First-principles data

With DFT-PBE, we obtain for potassium chloride (KCl) a bulk modulus of 16 GPa. When it is measured, the bulk modulus is 17.35 GPa (295 K, isothermal).

With PET-OMat-S (machine-learned potential), we obtain for InGaAlN₃ [Cm] (-1.5% biaxial strain in the (001) plane, other dimensions held) an energy relative to the unstrained cell of 6.742 meV/atom and a mean in-plane stress, positive in tension of -5.840 GPa.

With DFT-PBE, we obtain for Cd2SeTe [R-3m] (on the lattice of Sn2SeTe) a calculated band gap of 0.00 eV.

With rev-vdW-DF2, we obtain for PdSeS [Pca21] (-3% uniaxial strain along [010]) a volume of 19.8 Å³/atom.

With SevenNet-l3i5 (machine-learned potential), we obtain for PbZnSe₂ [R3̄m] (-2.4% biaxial strain in the (0001) plane) a volume of 23.6 Å³/atom.

Calculations on WMoO4 [P-6m2] with PBE+D3(BJ) yield an electron effective mass of 0.65 m_e.

With DFT-r2SCAN, we obtain for PZT 50/50 (Pb₂ZrTiO₆) [I4mm] (-2.4% biaxial strain in the (001) plane) (remark: doubtful) a mean in-plane stress, positive in tension of -3.374 GPa.

Calculations on NiAs-type chromium(II) selenide with DFT-HSE06 (remark: not the ground state) yield a largest spin moment on one atom of 3.946 μB. In experiments on it, the ordered moment is 2.9 μB (powder, for Cr, in the basal plane, neutron diffraction).